First-principles data

GGA-PBEsol predicts that orthorhombic beryllium silicon nitride (-0.8% uniaxial strain along [010]) has a volume of 8.3 Å³ per atom. Measurements on unstrained BeSiN2 (Pna21) find a volume of 8.36 Å³/atom (diffraction). r²SCAN gives BaAg2GeS3Se (space group P21) (-1% biaxial strain in the (100) plane) a volume of 24.6 Å³ per atom.